Calculations on orthorhombic CrVO2(OH)2 (Pmn2_1, #31) with HSE06 yield a computed smallest direct band-gap energy E_g,dir of 2.42 eV. With r²SCAN, we obtain for Bi2O2Te (C2/m) a computed smallest direct band-gap energy E_g,dir of 1.34 eV. Measurements on GeSe (Pnma) find a band gap of 1.2 eV (optical). Measurements on GeSe (orthorhombic layered, Pnma) find a smallest direct gap of 1.21 eV (300 K, photoreflectance). Measurements on GeSe (orthorhombic, Pnma) find a density of 5.6 g/cm³ (298 K). Calculations on hexagonal germanium(II) selenide (GeSe) (P6_3mc, #186) with HSEsol yield a computed smallest direct band-gap energy E_g,dir of 2.54 eV, a computed band gap including spin-orbit coupling of 2.04 eV, a mass per unit volume of 3.96 g cm⁻³ and an energy above the lowest-energy combination of other phases of 108 meV atom⁻¹. Experimentally, CuAlSe2 (I-42d) has a band gap of 2.67 eV (chalcopyrite, 298 K) and a band gap of 2.67 eV (chalcopyrite). With HSE06, we obtain for chalcopyrite CuAlSe2 (I-42d) a computed smallest direct band-gap energy E_g,dir of 2.33 eV and a computed band gap including spin-orbit coupling of 2.29 eV. With HSE06, we obtain for defect chalcopyrite HgAl2Te4 a computed smallest direct band-gap energy E_g,dir of 1.96 eV and a computed band gap including spin-orbit coupling of 1.67 eV. With r2SCANh, we obtain for orthorhombic GeWO4 (Pna2_1, #33) a computed smallest direct band-gap energy E_g,dir of 2.17 eV, a computed band gap including spin-orbit coupling of 2.09 eV and a mass per unit volume of 6.76 g cm⁻³. With HSE06+D3, we obtain for monoclinic thionyl difluoride (SOF2) (Cm, #8) a computed smallest direct band-gap energy E_g,dir of 7.06 eV, a mass per unit volume of 1.96 g cm⁻³ and an energy above the lowest-energy combination of other phases of 16 meV atom⁻¹. In the lab, CuScS2 (P3m1) shows a smallest direct gap of 2.3 eV (optical absorption). With HSE06, we obtain for trigonal CuScS2 (P3m1, #156) a computed smallest direct band-gap energy E_g,dir of 2.67 eV.